Simulation summary

## BeP2 (space group P21/c)
DFT (PBEsol) results
orientationally averaged effective hole mass (harmonic average): 0.412 m₀

## V2NbTaPbO11 (space group R3m, rhombohedral), +2% (0001) biaxial strain, out-of-plane dimension fixed
DFT (PBEsol) results
remark: doubtful
orientationally averaged effective hole mass (harmonic average): 2.153 m₀

## PbAu2Ag (space group Cmc2_1, orthorhombic), -0.75% equibiaxial strain in (100)
HSE06 hybrid DFT results
mean atomic volume: 21 A^3/atom

## W4Fe (space group I4/m)
DFT (PBEsol) results
formation energy per atom: 0.1 eV/atom

## NbHfSrNaO6 (space group F-43m, cubic)
r2SCAN meta-GGA results
formation energy per atom: -3.3 eV/atom

## C13H9BrN2O2S (space group P2_1/c, monoclinic)
optPBE-vdW results
remark: doubtful
orientationally averaged effective hole mass (harmonic average): 6.287 m₀

## C4H10Cl2N10Zn (space group C2/c, monoclinic), +3.6% equibiaxial strain in (001)
r2SCAN+D3(BJ) results
calculated minimum direct energy gap: 4.662 eV

## AlMnSc (space group Imma, orthorhombic)
r2SCAN meta-GGA results
calculated bandgap energy: 0.0 eV

## ZnHg2MgTe4 (space group R3m, rhombohedral), R3m ordered phase, 10% dissimilar pairs
mBEEF results
remark: doubtful: it includes the strain energy of another functional's geometry
relative energy taking the R3m atomic ordering with 40% unlike-species pairs as zero: -2.821 meV atom⁻¹

## Kr (space group P6_3/mmc, hexagonal), at a pressure of 2 GPa
HSE06+D3 results
ΔV/V: -31.46 %

## RhNiCu3Al5 (space group P4mm)
HSE06 hybrid DFT results
mean atomic volume: 13 A^3/atom

## Hg4SnSe2Te3 (space group Imm2)
GAM results
electronic density of states near the Fermi level (within about 0.2 eV): 0.281 states/eV per atom

## FeMgLiO3 (space group Imm2, orthorhombic)
rSCAN results
net spin moment: 0.0 μB per atom

## ZnCd2MgSe4 (space group P-42m, tetragonal)
r2SCAN meta-GGA results
lowest optical-branch frequency at the BZ center (negative for an imaginary mode): 42.69 cm⁻¹

## TmRbSe2 (space group R-3m, rhombohedral)
PBEsol+SOC results
net spin moment: 0.4 μB per atom

## r-Al2Ti, +3% equibiaxial strain in (001)
DFT (PBEsol) results
mean atomic volume: 16 A^3/atom
expt.: unstrained Al2Ti (Cmmm): volume 16.09 Å³/atom (diffraction)